DFT results

Compound  Space group  Case  Theory  Remark  Result  observed
B2 AlIr  -  +1.5% (111) biaxial strain, out-of-plane dimension fixed  GW (G0W0 from PBE)  doubtful  average vF 4.081 10⁵ m/s  -
monoclinic C8H4I2O2  C2/c  -  r2SCAN+D3(BJ)-ATM  doubtful  hole effective mass (harmonic mean over directions) 4.597 m0  -
orthorhombic Fe3Mn13  Amm2  biaxially strained by +1.2% in the (100) plane  SevenNet-0 (machine-learned potential)  -  elastic strain energy 1.215 meV atom⁻¹; mean in-plane stress σ∥ (positive = tensile) 1.498 GPa  -
orthorhombic Mo4Nb2W  Fmm2  under 6 GPa pressure  DFT (r2SCAN)  -  N(E) within ~0.2 eV of EF 0.513 states/eV per atom  -
hexagonal Cr6HfP4  P-6m2  -  hybrid DFT (HSE06)  -  N(E) within ~0.4 eV of EF 0.617 states/eV per atom; VRH shear modulus G 70.64 GPa; isotropic Young's modulus in the Voigt–Reuss–Hill (VRH) scheme 193.7 GPa; stiffness matrix element C11 330.1 GPa; stiffness matrix element C12 262.6 GPa; stiffness matrix element C13 181.4 GPa  -
orthorhombic C2N2S2Se  Pnma  biaxially strained by +3.6% in the (001) plane  rVV10  -  average volume per atom 20 A^3/atom  unstrained C2N2S2Se (Pnma): volume = 20.37 Å³/atom (diffraction)
rhombohedral AlCoLa2O6  R-3  -  MACE-MPA-0 (machine-learned potential)  without LO-TO splitting  top zone-centre optical mode 515 cm^-1  -
monoclinic Cl4MoOTl  C2  +3% uniaxial strain parallel to [001]  hybrid DFT (HSE06)  -  magnetic moment 0.1 μB per atom  -
tetragonal AlFeSn  I4mm  -  LDA+SOC  -  magnetic moment 0.3 μB per atom  -
hexagonal Ag2CoNi  P-6m2  -  DFT (r2SCAN)  doubtful: two programs disagree under PBEsol  N(E) within ~0.2 eV of EF 0.759 states/eV per atom; highest spin moment of any atom 2.006 μ_B  -
hexagonal Xe (xenon)  P63/mmc  under 2 GPa pressure  r2SCAN+D3(BJ)  -  average volume per atom 47 A^3/atom  -
monoclinic MoNbW  C2/m  -  DFT (r2SCAN)  -  a 9.606 Å; b lattice parameter 4.523 Å; length of lattice vector c 5.563 Å; mass per unit volume 12.54 g/cc; average nearest-neighbor distance ⟨dNN⟩ 2.755 Å; angle between the a and c axes of the conventional cell 125.3 deg  -